With CHGNet 0.3.0 (machine-learned potential), we obtain for Ru4CoIr7 (space group C2) (-2.4% uniaxial strain along [010]) a volume per atom of 13.9 Å^3/atom. With r²SCAN+D3(BJ), we obtain for Cu4HfZrSe6 (space group Pm) a volume per atom of 21.3 Å^3/atom. With DFT-r2SCAN, we obtain for rock-salt YSe (space group Fm-3m) a volume per atom of 23.9 Å^3/atom. Measurements on it find a volume of 23.19 Å³/atom (diffraction). Calculations on Ti12Cu3Ni (space group I4/mmm) (+1% uniaxial strain along [110]) with DFT-r2SCAN yield a volume per atom of 15.6 Å^3/atom. With rVV10, we obtain for C10H7P3 (space group P-1) a volume per atom of 12.3 Å^3/atom. With SevenNet-0 (machine-learned potential), we obtain for CoPd2 (space group Immm) (+1.5% biaxial strain in the (001) plane) a volume per atom of 14.4 Å^3/atom. Calculations on LaLu2O4 (space group Cmcm) with SevenNet-0 (machine-learned potential) yield a volume per atom of 14.2 Å^3/atom. With DFT-r2SCAN, we obtain for Ba3SnTe4 (space group Pmm2) a volume per atom of 42.1 Å^3/atom. Calculations on Co2Pt (space group P-3m1) (+1% biaxial strain in the (0001) plane) with r²SCAN-L yield a volume per atom of 12.9 Å^3/atom. With SevenNet-0 (machine-learned potential), we obtain for LaTaO4 (space group P-4m2) a volume per atom of 12.5 Å^3/atom. As measured, LaTaO4 (Cmc21) has a volume of 13.70 Å³/atom (diffraction). With rev-vdW-DF2, we obtain for HfSn2S5Se (space group Cm) a volume per atom of 23.4 Å^3/atom. With DFT-PBEsol, we obtain for Ga7N6Sb (space group R3m) a volume per atom of 13.4 Å^3/atom. With DFT-PBEsol, we obtain for Gd2AgZn (space group P4/mmm) (+2% biaxial strain in the (001) plane) a volume per atom of 23.1 Å^3/atom. With PET-OMat-S+D3(BJ) (machine-learned potential), we obtain for C2Cl4N3P (space group Cmcm) (-1.5% biaxial strain in the (010) plane) a volume per atom of 19.1 Å^3/atom. With PET-OMAD-S (machine-learned potential), we obtain for HfCoSi (space group Pnma) a volume per atom of 14.1 Å^3/atom. Calculations on B11 TiAu (space group P4/nmm) (+1% biaxial strain in the (001) plane) with DFT-r2SCAN yield a volume per atom of 17.0 Å^3/atom. In experiments on unstrained TiAu (Pm-3m), the volume is 17.23 Å³/atom (diffraction). With DFT-PBEsol, we obtain for LaGa2 (space group P6/mmm) (-1% uniaxial strain along [1-100]) a volume per atom of 23.0 Å^3/atom. Experimentally, unstrained LaGa2 (P6/mmm) has a volume of 23.71 Å³/atom (diffraction). With vdW-DF3-opt1, we obtain for CBrN (space group P4/nmm) (at 0.5 GPa) a volume per atom of 20.3 Å^3/atom. With DFT-PBEsol, we obtain for Co4Ni (space group Immm) (+0.8% biaxial strain in the (100) plane) a volume per atom of 10.5 Å^3/atom. With rVV10, we obtain for XeF4 (space group I4/m) (at 4 GPa) a volume per atom of 13.7 Å^3/atom. With rev-vdW-DF2, we obtain for Hf4TaSe5Te5 (space group P3m1) a volume per atom of 26.7 Å^3/atom. With rev-vdW-DF2, we obtain for orthorhombic I a volume per atom of 41.1 Å^3/atom. Experimentally, it has a volume of 42.63 Å³/atom (diffraction). With HSE06+D3(BJ), we obtain for C6H10INO2 (space group P-1) (at 4 GPa) a volume per atom of 8.2 Å^3/atom. Experiment gives C6H10INO2 (P-1) at ambient pressure a volume of 10.57 Å³/atom (293 K, diffraction). Calculations on V (space group Pm-3n) with OFR2 yield a volume per atom of 13.4 Å^3/atom. Experimentally, V (Im-3m) has a volume of 13.73 Å³/atom (diffraction).